Simulation summary

1. Zr8C4O in P-4m2, tetragonal, Si substitutional on C (Si_{C}) (site 3 of 3), sublattice concentration 1/8: r2SCAN+SOC average DOS within approximately ±0.4 eV of the Fermi level 0.505 states/eV per atom
2. Ti6In2N in P-3m1, trigonal, neutral O interstitial (O_{i}), 27-atom supercell: PBEsol average DOS within approximately ±0.4 eV of the Fermi level 1.043 states/eV per atom
3. Al3B2As5 in I-4m2: PBEsol computed electronic band gap 0.42 eV
4. ScSbO4 in C2/c, monoclinic, N substitutional on O (N_{O}) (next to 2 Sb and 1 Sc), sublattice concentration 1/16: r2SCAN-L net spin magnetisation per cell 1 μ_B, largest on-site spin moment 0.564 μ_B
5. Al2B2N3As in Cm, monoclinic: PET-OMAD-S (machine-learned potential) (remark: doubtful: the cell is unstable against strain in DFT) bulk modulus K 113 GPa
6. Mg6ZnGa in I4/mmm, Li substituting for Ga, 1 in 5: optB88-vdW (remark: doubtful: it includes the strain energy of another functional's geometry) ΔE_sub -0.10 eV
7. Hf4S5Se2Te in Cm, monoclinic, Br substitutional on S (Br_{S}) (site 2 of 5), sublattice concentration 1/20: r2SCAN+rVV10 average DOS within approximately ±0.4 eV of the Fermi level 0.227 states/eV per atom
8. La2PtAl3 in R-3m, rhombohedral, neutral N interstitial (N_{i}), pure-element reservoirs, 24-atom supercell: r2SCAN+SOC formation energy E_f -0.87 eV
9. Ti3Nb3GeSi2 (10-10) in P-62m, hexagonal, 17.7-Å-thick slab: HSE06 average DOS within approximately ±0.2 eV of the Fermi level 0.383 states/eV per atom
10. Ag3HfF7 in Cm, monoclinic: PBEsol Hill-averaged shear modulus GH 9.88 GPa, E_VRH 27.37 GPa, ν_VRH 0.385
11. Hf2IrPd in Cmcm, orthorhombic: PBEsol volume per atom 18.0 Å3/atom
12. Co2GaAl (110) in Fm-3m, cubic, 10.0-Å-thick slab: PBEsol surface energy γ 2.07 J/m²
13. Ti3TaC in C2/m, monoclinic, O substitutional on C (O_{C}), sublattice concentration 1/6: PBEsol ΔE_sub -3.96 eV
14. Li2TeI6, sheet: PBEsol VBM depth below vacuum 6.41 eV
15. Zr4NbZn5 in P4/mmm, tetragonal, neutral missing Zn atom (v_{Zn}) (site 2 of 3), pure-element reservoirs, 40-atom supercell: vdW-DF2 (remark: doubtful: it includes the strain energy of another functional's geometry) formation energy E_f 0.64 eV
16. In2Ga2BAs5 in Cm, monoclinic: HISS computed widest gap in the density of states around EF 1.088 eV, computed highest occupied to lowest unoccupied eigenvalue gap 1.088 eV
17. MnBi2Te4 in P-1, triclinic, neutral missing Mn atom (v_{Mn}) (site 2 of 2), 28-atom supercell: r2SCAN+rVV10 (remark: not the ground state) computed widest gap in the density of states around EF 0.489 eV, computed highest occupied to lowest unoccupied eigenvalue gap 0.000 eV [measured: undoped MnBi2Te4 (R-3m): band gap 0.17 eV (single crystal, 30 K, infrared interband onset)]
18. silver aluminum telluride in I-42d, tetragonal, Bi substitutional on Te (Bi_{Te}), sublattice concentration 1/16: r²SCAN net spin magnetisation per cell 1 μ_B, largest on-site spin moment 0.257 μ_B
19. Pt4Ni4Ga, slab model of the (100) surface, about 8 Å thick, orientation given in the ordered crystal's axes, with iron in place of the outermost nickel: PBEsol average DOS within approximately ±0.2 eV of the Fermi level 1.024 states/eV per atom, spin polarization P close to the Fermi level -42.32 %, largest on-site spin moment 2.917 μ_B
20. hexagonal perovskite RbCoCl3 in P63/mmc, (11-20) surface, 13.8 Å film: r2SCAN+rVV10 (remark: doubtful: it includes the strain energy of another functional's geometry) surface energy γ 0.22 J/m²
21. GaAl3AsSb3 in P3m1: r²SCAN volume per atom 27.8 Å3/atom
22. V11Mo (001) in Immm, orthorhombic, 19.0-Å-thick slab: SevenNet-l3i5 (machine-learned potential) surface energy γ 2.49 J/m²
23. Cd5ZnO6 (010) in C2/m, monoclinic, 9.8-Å-thick slab: PBEsol+D3 (remark: doubtful: it includes the strain energy of another functional's geometry) surface energy γ 1.72 J/m²
24. MgHg2S3 (100) in Cmc2_1, orthorhombic, 12.3-Å-thick slab: r²SCAN E_vac − E_CBM 4.41 eV
25. LiBa2CuP2 (11-20) in P-6m2, hexagonal, 6.4-Å-thick slab: PBEsol VBM depth below vacuum 3.03 eV
26. MnFe3Se4 in P-42m, tetragonal: HSE06 average DOS within approximately ±0.4 eV of the Fermi level 0.001 states/eV per atom, largest on-site spin moment 3.804 μ_B
27. L10 VIr (101) in P4/mmm, tetragonal, 13.1-Å-thick slab: LDA average DOS within approximately ±0.2 eV of the Fermi level 0.871 states/eV per atom
28. Cs2AuCdO (010) in P2_1/m, monoclinic, 9.7-Å-thick slab: r²SCAN E_vac − E_CBM 1.87 eV
29. TiSn4S2Se8 in P3m1, trigonal, neutral Se-on-S antisite defect (Se_{S}) (site 1 of 2), 60-atom supercell: r2SCAN+D3(BJ) mean radial displacement of the defect's first coordination shell (positive outward) 0.022 angstrom
30. Sr2ZnGa2 in C2/m, monoclinic: PBEsol volume per atom 25.4 Å3/atom
31. Ba2AuO2Br in R-3m, rhombohedral, S substitutional on Br (S_{Br}), sublattice concentration 1/4: vdW-DF2 computed widest gap in the density of states around EF 2.390 eV, computed highest occupied to lowest unoccupied eigenvalue gap 0.000 eV
32. NbRh2Pt in P4/mmm, Ta substituting for Nb, 1 in 8: optB88-vdW average DOS within approximately ±0.4 eV of the Fermi level 0.588 states/eV per atom